First-principles data

Within PBEsol, cubic AlSb (+1.5% uniaxial strain along [111]) is found to have a computed band gap of 1.09 eV. As measured, unstrained AlSb (sphalerite, F-43m) has a band gap of 1.58 eV (300 K, indirect).
BeSO4 (space group I-4) was studied in LDA, where its computed band gap equals 7.06 eV.
Ni3InN (space group Pm-3m) was studied in PBEsol, where its computed band gap equals 0.00 eV.
ordered CaTe0.5S0.5 (space group P4/mmm) was studied in PBEsol, where its computed band gap equals 1.59 eV.
wurtzite AlN (space group P63mc) (+1% biaxial strain in the (0001) plane, other dimensions held) was studied in GW (G0W0 from PBE), where its computed band gap equals 5.52 eV. Experimentally, unstrained AlN (adamantine, P63mc) has a band gap of 6.2 eV (300 K).
Within r2SCAN, SrRh2P2 (space group I4/mmm) is found to have a computed band gap of 0.00 eV.
BaCu2S2 (space group I4/mmm) was studied in r2SCAN, where its computed band gap equals 0.75 eV. When BaCu2S2 (phase not stated) is measured, the band gap is 2.3 eV.
Within r2SCAN, MgCd (space group Pmma) is found to have a computed band gap of 0.00 eV.
Within GLLB-SC, fluorite CdF2 (space group Fm-3m) (on the lattice of CaF2) is found to have a computed band gap of 6.16 eV. When unstrained CdF2 (Fm-3m) is measured, the band gap is 7.8 eV (an indirect gap, at an unstated temperature).
LaCu2 (space group P6/mmm) (+0.8% uniaxial strain along [0001]) was studied in PBEsol, where its computed band gap equals 0.00 eV.
Within HSE06@PBE, GaAlN2 (space group R3m) is found to have a computed band gap of 4.02 eV.
cubic BaF2 (space group Fm-3m) was studied in HSE06@PBE, where its computed band gap equals 8.96 eV. Measurements on it find a band gap of 10.6 eV (probably a direct gap, at 298 K, by two-photon absorption).
Within r2SCAN, ordered Mg0.25Zn0.75Se (space group I-42m) is found to have a computed band gap of 2.24 eV.
β-cristobalite SiO2 (space group I-42d) (+1% biaxial strain in the (001) plane) was studied in GW (G0W0 from PBEsol), where its computed band gap equals 8.95 eV. Experimentally, unstrained SiO2 (phase not stated) has a band gap of 9.0 eV (300 K).
Within PBE, Cu (space group Fm-3m) is found to have a computed band gap of 0.00 eV. As measured, it has a band gap of 0 eV (a metal, no gap).
Within GW (G0W0 from PBEsol), SbCuS2 (space group P3m1) is found to have a computed band gap of 0.30 eV. When SbCuS2 (Pnma) is measured, the band gap is 1.5 eV (direct, p-type).
Within GW (G0W0 from PBE), InAlP2 (space group P3m1) is found to have a computed band gap of 2.11 eV. Experiment gives Al0.5In0.5P (alloy, F-43m) a smallest direct gap of 2.61 eV (film, 6e+17 carriers per cm³, p-type cladding layer in laser structure, photoreflectance).
AlBNP (space group R3m) (+3% shear strain between [1-100] and [0001]) was studied in r2SCAN+D3(BJ), where its computed band gap equals 0.90 eV.
Within PBEsol, TiSiC2 (space group P-4m2) (-2.4% biaxial strain in the (110) plane, other dimensions held) is found to have a computed band gap of 0.41 eV.
Within r2SCAN+SOC, TiVC (space group R3m) is found to have a computed band gap of 0.00 eV.
K2NiF4-type Ba2SnO4 was studied in HSE06@PBE, where its computed band gap equals 4.40 eV.
wurtzite ZnS (-0.75% biaxial strain in the (0001) plane) was studied in LDA, where its computed band gap equals 2.05 eV. Experimentally, unstrained ZnS (2H, P63mc) has a band gap of 3.91 eV (2 K, gap at Gamma).
Al2NP (space group R3m) was studied in vdW-DF-C09, where its computed band gap equals 0.00 eV.
D022 NbGa3 (+1.5% biaxial strain in the (001) plane, other dimensions held) was studied in LDA, where its computed band gap equals 0.00 eV.
lithium niobite (LiNbO2) (-0.75% biaxial strain in the (0001) plane) was studied in HSE06@PBE, where its computed band gap equals 2.49 eV.
Within HSE06@PBE, calcite CaCO3 (space group R-3c) is found to have a computed band gap of 7.21 eV.
Within PBE0, ordered Mg0.5Hg0.5S (space group P-4m2) (-1% uniaxial strain along [001]) is found to have a computed band gap of 2.86 eV.
Within PBE0@PBE, B3 ZnO (-2% biaxial strain in the (001) plane) is found to have a computed band gap of 3.16 eV. When unstrained ZnO (zinc blende, F-43m) is measured, the band gap is 3.27 eV.
K4ZnAs2 (space group R-3m) (at 1 GPa) was studied in HSE06@PBE, where its computed band gap equals 1.47 eV.
cubic ZnSe (at 1 GPa) was studied in PBE, where its computed band gap equals 1.43 eV. When ZnSe (F-43m) at ambient pressure is measured, the band gap is 2.7 eV (bulk).
cubic Mg2Si (-1.5% uniaxial strain along [110]) was studied in HSE06, where its computed band gap equals 0.50 eV. When unstrained Mg2Si (Fm-3m) is measured, the band gap is 0.8 eV (approximate value).
AlB3N4 (space group P-4m2) (-1.5% biaxial strain in the (100) plane) was studied in LDA, where its computed band gap equals 3.06 eV.